| compound | space group | system | functional | remark | result | lab value |
|---|---|---|---|---|---|---|
| Bi2Sn2Te5 | P-3m1 | - | optB86b-vdW | - | ρ 7.12 g/cm^3; decomposition energy (negative if stable) 9 meV atom⁻¹ | - |
| RbAlF4 (rubidium tetrafluoroaluminate) | P4/mmm | - | r²SCAN+rVV10 | without LO-TO splitting | highest phonon wavenumber at q = 0 (without LO–TO splitting) 681 cm⁻¹ | - |
| zincblende copper(I) chloride | - | - | DD-r²SCANH with spin-orbit coupling | - | calculated E_gap 3.05 eV | band gap 3.4 eV (4 K) |
| BaN3Cl | I-4m2 | - | r2SCAN | - | ΔHf -1.00 eV per atom | - |
| Sr(BrO3)2·H2O | C2/c | - | HSE06 | - | calculated E_gap 5.94 eV | - |
| LiZnGa | P-6m2 | - | r²SCAN, with faces that a learned potential relaxed and DFT didn't | - | E_form of a 5 nm particle from MLFF-relaxed slabs not re-relaxed in DFT -0.128 eV per atom | - |
| BiO(HCO2) | P21/m | - | r²SCAN+D4 | - | ΔHf -1.11 eV per atom | - |
| Bi3O2SBr3 | P4mm | - | r²SCAN+rVV10 | - | energy separation to the next band at the valence band maximum 1.02 eV; minimum CB to CB+1 separation ΔE_min around the CBM 0.55 eV; smallest energy separation to the next band among states near the valence band maximum 0.90 eV; heavier-carrier mean m* 0.36 mₑ | - |
| AlGaNa | P4/nmm | - | PBEsol | - | minimum eigenvalue of the electron-phonon resistivity tensor ρe-ph at 300 K 13.15 μΩ·cm; ρ_max/ρ_min over crystal directions 3.84; ρph(77 K) from Ziman's resistivity formula 2.87 μΩ·cm; temperature coefficient of resistivity (TCR) due to electron-phonon scattering at 300 K 0.36 % per K; electron momentum relaxation time at 300 K (Drude model) 10.6 fs; PBEsol plasma energy 5.15 eV | - |
| BaCsAs | P4/nmm | - | r²SCAN+rVV10 | - | ρ 4.31 g/cm^3; decomposition energy (negative if stable) 50 meV atom⁻¹; cohesive energy Ec 2.99 eV per atom | - |
| RaAuH2 | I4/mcm | - | r2SCAN | - | atomic volume 19.0 Å3/atom | - |
| Ag2CuAuI4 | I-4 | - | r²SCAN+rVV10 | - | ΔHf -0.12 eV per atom | - |
| half-Heusler MgNiBi | F-43m | - | PBEsol | - | bulk resistivity at room temperature 9.8 μΩ·cm | - |
| half-Heusler PdScSb | - | - | HSE06 | - | calculated minimum direct band gap 1.42 eV | - |
| In2Li | P-3m1 | - | r2SCAN | - | magnetization M 0.00 Bohr magnetons per atom | - |
| Mg6SbPN2 | P4/mmm | carriers: both | HSE06 with spin-orbit coupling where it matters | - | average electron effective mass 0.29 mₑ | - |
| Nb2AsN | P63/mmc | - | r2SCAN | - | ρ 8.02 g/cm^3; decomposition energy (negative if stable) 211 meV atom⁻¹; cohesive energy Ec 5.99 eV per atom; DOS at the Fermi level 0.61 per eV per atom | - |
| w-BN | P63mc | - | HSE06 | - | calculated minimum direct band gap 9.98 eV | BN (hexagonal layered, P63/mmc): smallest direct gap 6.36 eV (film, 300 K, photocurrent excitation spectroscopy) |
| PbI2 (lead iodide) | Pmma | - | r²SCAN, of the electrons alone | - | Δn 0.266; real part of the refractive index 2.391 | PbI2 (P-3m1): refractive index 2.7 |
| Al3PS6 | R-3 | - | r2SCAN | - | atomic volume 18.1 Å3/atom | - |
| CdLaTlSe3 | R3m | - | r2SCAN | without LO-TO splitting | highest phonon wavenumber at q = 0 (without LO–TO splitting) 194 cm⁻¹ | - |
| InLiNa2P2 | Ibam | - | r²SCAN+rVV10 | - | ΔHf -0.58 eV per atom | - |
| LiCuGa | P63/mmc | - | r2SCAN | - | spectral width of the hyperbolic region 0.00 eV; C* 19; lightness in CIE L*a*b* colour space 90; a* 2; b* color value (+ yellow, − blue) 18; minimum plasma energy over polarizations 7.30 eV | - |
| MgRh6Ir | Fm-3m | - | r2SCAN | - | atomic volume 13.9 Å3/atom | - |